When ScHfAl$_{4}$ (F-43m, No. 216) is calculated with r²SCAN, the ΔH$_{f}$ is -0.52 eV atom⁻¹.

We ran PBEsol on gallium niobate (P1, No. 1) (ordering with P1 symmetry, 62% of pairs unlike) (remark: doubtful: it relaxed to a cell whose proportions differ from the given one's by over 8%) and found that its ΔH$_{f}$ is -2.38 eV atom⁻¹.

When ordered BaZnSe$_{1.5}$S$_{0.5}$ (Pm, No. 6) is calculated with r²SCAN0, the calculated bandgap energy is 3.85 eV.

When PtSe$_{5}$SF$_{2}$ (P1, No. 1) (at the lattice parameters of NiSe$_{5}$SF$_{2}$) is calculated with r²SCAN+rVV10, the hole conductivity effective mass (directional harmonic mean) is 0.806 m₀.

We ran PBEsol on PbHg$_{2}$Zn$_{2}$Se$_{5}$ (R3m, No. 160) and found that its cell volume per atom is 27.6 Å3/atom.

We ran HSE06 on HgInGa$_{4}$Se$_{8}$ (P-42m, No. 111) (remark: doubtful: it includes the strain energy of another functional's geometry) and found that its ΔH$_{f}$ is -0.56 eV atom⁻¹.

We ran HSE06 on KYbBr3 (Pm-3m) (+0.75% biaxial strain in the (111) plane) (remark: 4f levels left out) and found that its calculated bandgap energy is 5.05 eV.

When LaGa$_{2}$ (P6/mmm, No. 191) is calculated with LDA, the cell volume per atom is 22.6 Å3/atom. Experimentally, it has a volume of 23.72 Å³/atom (293 K, diffraction).

When LiSc$_{4}$Co$_{2}$ (R-3m, No. 166) (at the lattice parameters of LiSc$_{4}$Ir$_{2}$) is calculated with PBEsol, the DOS near E$_{F}$ (about ±0.2 eV) is 0.972 states/eV per atom, the Voigt–Reuss–Hill shear modulus is 13.19 GPa, the E$_{Hill}$ is 36.92 GPa, the second-order elastic constant C$_{11}$ is 77.29 GPa, the second-order elastic constant C$_{12}$ is 47.54 GPa and the second-order elastic constant C$_{13}$ is 57.91 GPa.

We ran PBEsol on Ta4CoAl3 (Cm) and found that its calculated bandgap energy is 0.00 eV.

When Hf4Si2AsS (P-6m2) is calculated with r²SCAN, the mass per unit volume is 9.622 g/cm^3, the average nearest-neighbor distance is 2.633 Å, the unit-cell edge length a is 3.723 Å, the unit-cell parameter c is 12.61 Å and the average distance from the Si site to its 6 nearest neighbors is 2.602 Å.

We ran r²SCAN+D3(BJ) on C28H30O2S2 (P-1) and found that its cell volume per atom is 9.2 Å3/atom. Experiment gives it a volume of 9.95 Å³/atom (293 K, diffraction).

We ran MS-PBEl on ScNbMnFe (P42/mmc) (+4.5% biaxial strain in the (001) plane) and found that its DOS near E$_{F}$ (about ±0.2 eV) is 0.581 states/eV per atom, its spin polarization near the Fermi level is -61.62 %, its largest atomic spin magnetic moment is 1.247 μB, its energy relative to the unstrained structure is 42.25 meV atom⁻¹ and its mean biaxial stress (tension positive) is 10.15 GPa.

We ran r²SCAN+D3(BJ) on diphosphorus triselenide (P-3m1, No. 164) (at the lattice parameters of As$_{2}$Se$_{3}$) and found that its average nearest-neighbor distance is 2.598 Å and its average distance from the P site to its 6 nearest neighbors is 2.642 Å.

When K$_{4}$NiO$_{4}$ (C2/m, No. 12) is calculated with PET-OMat-S (machine-learned potential), the Voigt–Reuss–Hill shear modulus is 15.25 GPa, the E$_{Hill}$ is 38.64 GPa, the ν$_{VRH}$ is 0.267, the longitudinal wave velocity of the polycrystalline aggregate is 4.194 km s⁻¹, the transverse sound velocity v$_{t}$ of the polycrystalline aggregate is 2.364 km s⁻¹ and the θ$_{D}$^el is 294.1 K.

When Cu$_{2}$HfP$_{2}$ (P-3m1, No. 164) (-1.5% biaxial (0001) strain at constant perpendicular cell length) is calculated with TM, the DOS near E$_{F}$ (about ±0.2 eV) is 0.128 states/eV per atom, the energy relative to the unstrained structure is 9.100 meV atom⁻¹ and the mean biaxial stress (tension positive) is -5.957 GPa.

We ran PBEsol on Au$_{2}$Cu (Cmmm, No. 65) and found that its reflectivity R(λ = 589 nm) is 63.60 %, its refractive index at 589 nm is 1.431, its extinction coefficient k at 589 nm is 3.132, its refractive index at 193 nm is 1.508 and its extinction coefficient k at 193 nm is 1.532.

We ran r²SCAN on Ti4RuCo4Ni (P4/mmm) (-0.75% biaxial strain in the (001) plane) and found that its ε$_{zz}$ (z normal to the (001) plane) is 0.506 %.

We ran r²SCAN on ordered In$_{0.75}$Ga$_{0.25}$P (Amm2, No. 38) and found that its calculated bandgap energy is 0.97 eV. In the lab, In0.75Ga0.25P (P63mc) shows a band gap of 1.6 eV (nanostructure, 10 K, photoluminescence assigned to band-to-band emission).

We ran HSE06 on BeMg$_{2}$SeTe$_{2}$ (Imm2, No. 44) ((010) plane strained biaxially by +1.2%) and found that its cell volume per atom is 27.5 Å3/atom.

We ran BEEF-vdW on FeCoPd$_{4}$Ni$_{5}$ (Cm, No. 8) and found that its magnetization M is 0.84 μB/atom.

We ran HSE06 on HfTiPtS$_{6}$ (Cm, No. 8) (remark: doubtful: it includes the strain energy of another functional's geometry) and found that its ΔH$_{f}$ is -1.16 eV atom⁻¹.

We ran PBEsol on TiRu$_{4}$Al$_{3}$ (Cmcm, No. 63) (remark: doubtful: it relaxed to a cell whose proportions differ from the given one's by over 8%) and found that its cell volume per atom is 13.5 Å3/atom.

When C$_{4}$H$_{9}$PO$_{4}$Se (Pc, No. 7) is calculated with optB88-vdW, the hole conductivity effective mass (directional harmonic mean) is 1.610 m₀.